## ZrAu2Al (Fm-3m)
r2SCAN results
remark: doubtful
mean magnitude of the group velocity on the Fermi surface: 7.205 10⁵ m/s

## CuScSeTe (R3m), -3% uniaxial strain along [11-20]
r2SCAN results
average volume per atom: 26.9 Å³ per atom

## CrRuIr2 (P4/mmm)
PBEsol results
ΔEf: -0.14 eV atom⁻¹

## TiInBr6 (R-3)
LDA results
remark: doubtful: it includes the strain energy of another functional's geometry
ΔEf: -1.29 eV atom⁻¹

## MgZnV2O6 (Amm2), spins up-up-down
HSE06 results
highest spin moment of any atom: 1.029 μB

## Sc5RhAu4 (P4/mmm)
SevenNet-l3i5 (machine-learned potential) results
elastic stiffness c44: 32.92 GPa
ν (Hill average): 0.399
longitudinal acoustic velocity (polycrystalline average): 3.889 km/s
transverse sound velocity vt of the polycrystalline aggregate: 1.598 km/s
ΘD (elastic): 200.6 K

## BiInOS2 (P4/nmm)
rev-vdW-DF2 results
ΔEf: -0.91 eV atom⁻¹

## ordered P2Te1.5S1.5 (Cm)
HSE06+D3(BJ) results
calculated energy band gap: 0.67 eV

## AsSe (Cmc2_1), at 4.5 GPa
r2SCAN+D3(BJ) results
lattice constant a: 10.92 Å
unit-cell parameter b: 4.880 Å
c-axis length: 9.360 Å
mass density: 6.147 g/cc
average nearest-neighbor distance: 2.474 Å
minimum nearest-neighbour distance for As: 2.468 Å
experiment: AsSe (monoclinic, P21/c) at ambient pressure: density = 4.811 g/cm³

## AgCu7 (P-6m2)
r2SCAN+rVV10 results
remark: doubtful: it includes the strain energy of another functional's geometry
ΔEf: 0.31 eV atom⁻¹

## Sr2Cu2Al (R-3m), -1.2% biaxial strain in the (0001) plane
r2SCAN+SOC results
remark: doubtful
E_strain: 3.354 meV atom⁻¹

## VMnAl2 (P4/mmm), -1.5% biaxial strain in the (001) plane
PBEsol+SOC results
net magnetic moment μ: 0.64 μ_B/atom

## HgO (P3221), +1% uniaxial strain along [11-20]
HSE06+D3 results
calculated energy band gap: 2.69 eV
experiment: unstrained HgO (Pnma): band gap = 2.2 eV (at an unstated temperature)

## SnTi2Se6 (C2/m)
HSE06+D3(BJ) results
calculated energy band gap: 0.54 eV

## 2H-ZnS, started as wurtzite
HSE06 results
calculated smallest valence-to-conduction band gap at the same k-point: 3.453 eV
experiment: band gap = 3.91 eV (2H, 2 K, gap at Gamma)

## Rh5Sn3 (Cmmm), -2.4% biaxial strain in the (001) plane
PET-MAD-S 1.6 (machine-learned potential) results
E_strain: 12.76 meV atom⁻¹
direction-averaged in-plane stress σip (positive for tension): -5.564 GPa